rSCAN predicts that tin replacing gallium in β-HGaO₂ (on 1 of 8 sublattice sites) has a calculated largest gap near E_F of 3.142 eV and a calculated occupied-unoccupied gap of 0.000 eV. Measurements on HGaO2 (α, Pnma) find an optical gap of 5.27 eV (direct allowed transition, sol-gel dip-coated film on quartz, UV-VIS absorption).
r²SCAN predicts that Rb₂KAsCl₃F₃ in Fmm2 has a reciprocal of the direction-averaged inverse hole effective mass of 3.707 mₑ.
GGA-PBEsol predicts that a neutral missing germanium atom (site 2 of 6) in Si₇CGe₆ in P1 (vs. pure elements, 28 atoms/cell) (remark: doubtful: it includes the strain energy of another functional's geometry) has an E_f of 1.94 eV.
GGA-PBE predicts that Al₃P₂As in Imm2 has an a-axis lattice constant of 3.945 Å, a unit-cell edge length b of 11.83 Å, a length of lattice vector c of 5.578 Å, a D_calc of 2.777 g cm⁻³, a ⟨d_NN⟩ of 2.398 Å and a shortest interatomic distance of 2.385 Å.
PBE+D3(BJ) gives a 2D sheet of Hf₂ZrTiS₈ in P2/m (thickness of 3 layers) an ionisation energy of 6.17 eV.
GGA-PBEsol gives the GaAl₂P₂As (010) surface in Imm2 (film thickness 5.9 Å) a conduction band minimum below the vacuum level of 5.01 eV.
r²SCAN gives the Co₂GeSi (001) surface in P2₁ (film thickness 13.5 Å) a specific surface energy of 2.01 J m⁻².
r²SCAN predicts that phosphorus replacing carbon (next to 6 W) in W₂MoC₃ in P6̄m2 (on 1 of 12 sublattice sites) has an a-axis lattice constant of 2.948 Å, a length of lattice vector c of 8.602 Å, an average bond length at the dopant site (6 nearest neighbors) of 2.314 Å and a volumetric strain based on volume per atom of 3.381 %.
LDA gives a 2D sheet of WS₂ in P6₃/mmc (thickness of 2 layers) an ionisation energy of 5.45 eV. Experiment gives WS2 (R3m) an ionisation energy of 5.74 eV (film, 1 layer).
SevenNet-l3i5 (machine-learned potential) predicts that GaAl₄Sb₅ in Imm2 has an E_f of -0.17 eV per atom.
r²SCAN predicts that TaTi2SnSe8 in P2/m has a mean density of states in a window of roughly ±0.4 eV centred on E_F of 0.295 states/eV per atom.
LDA gives the (010) surface of MgLa2TiO6 in P21/c (11.3 Å film) (remark: doubtful: it includes the strain energy of another functional's geometry) a specific surface energy of 1.41 J m⁻².